Simulation summary

1. F7MoNO [No. 8]: HSE06 theoretical VBM–CBM gap 3.24 eV
2. magnesium aluminum sulfide (MgAl4S7) [No. 216]: a fit to the RPA's screening (on r2SCAN's bands) inverse screening length μ 1.19 Å⁻¹
3. scandium tantalum oxide (ScTaO4) [No. 14]: r2SCAN theoretical smallest valence-to-conduction band separation at the same k-point 3.16 eV
4. molybdenum technetium carbide (MoTc6C) [No. 4]: r2SCAN bulk elastic modulus 319 GPa
5. Cs2INdO6 [No. 225], gap: G0W0: G0W0 from r2SCAN (remark: 4f levels left out) theoretical minimum direct G0W0 band gap without excitonic effects 4.49 eV
6. Si2(CN2)N2 [Aea2]: DD-RSH-CAM theoretical minimum direct energy gap less the fundamental gap with the dielectric-dependent range-separated hybrid DD-RSH-CAM 0.05 eV
7. bismuth vanadium oxide (BiVO4) [No. 14]: r2SCAN shear modulus 40 GPa, elastic modulus (E) 98 GPa
8. lithium tantalum oxide (LiTaO3) [No. 52]: r2SCAN formation energy per atom -2.91 eV atom⁻¹; vs experimental value: LiTaO3 (rhombohedral, R3c): formation enthalpy = -1416 kJ/mol (powder, 298 K, oxide melt solution calorimetry with thermochemical cycle)
9. ordered Hf0.5Ti0.5O2 [No. 2]: r2SCAN shear modulus 75 GPa, elastic modulus (E) 199 GPa
10. neodymium chromium sulfide (NdCrS3) [No. 62]: r2SCAN (remark: 4f moments left out) maximum local magnetic moment 2.71 Bohr magnetons, μ_0M_s 0.00 T, energy of the lowest non-ferromagnetic order relative to the ferromagnetic state -17 meV per magnetic atom
11. ordered Ca2Mg0.5Hg0.5As2 [No. 4]: r2SCAN volume per atom 25.4 Å³ per atom
12. intermetallic CoNi [No. 141]: r2SCAN volume per atom 10.6 Å³ per atom
13. intermetallic Ta6W [No. 65]: r2SCAN ρ 16.45 g/cm^3, ΔE vs. competing phases 106 meV/atom, cohesive energy (E_coh) 7.89 eV atom⁻¹, DOS(EF) 0.76 per eV per atom
14. LiMgMoN4Y [No. 7]: r2SCAN shear modulus 30 GPa, elastic modulus (E) 82 GPa
15. barium tantalum oxide (BaTa4O8) [No. 187]: r2SCAN formation energy per atom -2.81 eV atom⁻¹
16. AlHCl2 [Immm]: HSE06 theoretical smallest valence-to-conduction band separation at the same k-point 5.83 eV
17. vanadium germanide (VGe2) [No. 180]: r2SCAN magnetization M 0.14 μB/atom
18. barium magnesium niobium oxide (Ba2MgNbO6) [No. 225], (210) face: r2SCAN workfunction 5.23 eV
19. AsSb [No. 186], (0001) face: r2SCAN specific surface energy 0.01 J/m2
20. magnesium nickel oxide (MgNiO3) [No. 148]: r2SCAN+U+rVV10, without spin-orbit coupling, averaged at 300 K, over all directions average effective mass of holes 4.82 m_0
21. ordered Hf0.5Ti0.5N [No. 141]: r2SCAN bulk elastic modulus 279 GPa
22. yttrium zirconium nitride (Y2Zr2N3) [No. 12]: phonons alone in r2SCAN, at 300 K r2SCAN electron mean free path at 300 K, including any spin-orbit correction 5.7 nm, r2SCAN electron-phonon resistivity at 300 K, SOC-corrected where applicable 52.63 μΩ·cm
23. Cl2STh2 [No. 166]: r2SCAN+rVV10 magnetization M 0.00 μB/atom
24. cesium scandium tin sulfide (CsScSnS4) [No. 12]: HSEsol magnetization M 0.00 μB/atom